Computed values

HSE06, with r2SCAN's spin-orbit correction predicts that As1 Hg1 I1 Zn1 (space group Pna21, No. 33) (wavelength: 355, thickness: 2000, diameter: 80, bias: 5, gap: HSE06, bands: semilocal) has a computed energy gap of the photodiode's absorbing layer of 2.65 eV. r2SCAN+D4 predicts that the (001) face of F24 Ge4 Hg9 Sc2 (space group P-1, No. 2) has a surface energy σ of 0.26 J/m^2. r²SCAN predicts that Ir1 La1 Nd1 O6 Rh1 (space group P21, No. 4) has a K0 of 200 GPa. r2SCAN+U predicts that O3 Ti1 Y1 (space group P21, No. 4) has a K0 of 146 GPa. Experimentally, O3 Ti1 Y1 (orthorhombic perovskite (GdFeO3 type), Pnma) has a bulk modulus of 163 GPa (295 K, synchrotron powder XRD in diamond-anvil cell). HSE predicts that As1 Re1 Se1 (space group Pmn21, No. 31) (remark: without spin-orbit coupling) has a computed Eg of 0.00 eV. r²SCAN predicts that Bi1 Rh6 Sn5 (space group P21/m, No. 11) has a V/N of 19.1 Å³ per atom. r²SCAN gives Ta3Rh3Sb4 (space group I-43d) a shear modulus of 37 GPa and a Young modulus of 102 GPa. r2SCAN+rVV10 gives Ga1 S1 (space group R-3m, No. 166) a shear modulus of 23 GPa and a Young modulus of 57 GPa. Boltzmann equation in r2SCAN gives Ru4 Sn2 Ta1 Y1 (space group I41/amd, No. 141) (temperature: 300) (remark: without scattering by electrons) a r2SCAN direction-averaged lattice thermal conductivity κL at 300 K of 9.2 W m⁻¹ K⁻¹, a r2SCAN BTE phonon thermal conductivity κph in the direction of poorest heat conduction at 300 K of 8.71 W m⁻¹ K⁻¹ and a highest-to-lowest directional ratio of lattice thermal conductivity κl at 300 K obtained by solving the BTE with r2SCAN force constants of 1.08. r2SCAN with the coupling to phonons gives Nb2B2C (space group R-3m) a r2SCAN Sommerfeld coefficient of 10.49 mJ/(mol K²). r²SCAN gives Mg2Zr3C2O3 (space group P3m1) a V/N of 12.7 Å³ per atom. HSE06+D3 predicts that beta-As2Te3 (space group R-3m, No. 166) has a V/N of 25.9 Å³ per atom. Measurements on As2Te3 (C2/m) find a volume of 28.45 Å³/atom (diffraction). r2SCAN+D4 gives tetragonal scheelite BiVO4 (space group I41/a) a computed minimum direct band gap of 2.48 eV. r2SCANh gives Ir4 Li5 Sc4 Sn5 Ti1 Tl1 (space group I-4, No. 82) a V/N of 17.0 Å³ per atom. r²SCAN predicts that C9 Ta14 Ti1 V3 (space group P3, No. 143) has a V/N of 13.3 Å³ per atom. r²SCAN gives Li2 Pd1 Si1 (space group P42/mmc, No. 131) a calculated density of 4.78 g/cm3, an energy above the convex hull of competing phases of 25 meV/atom, a cohesive energy of 3.50 eV per atom and a density of states at the Fermi level of 0.16 per eV per atom.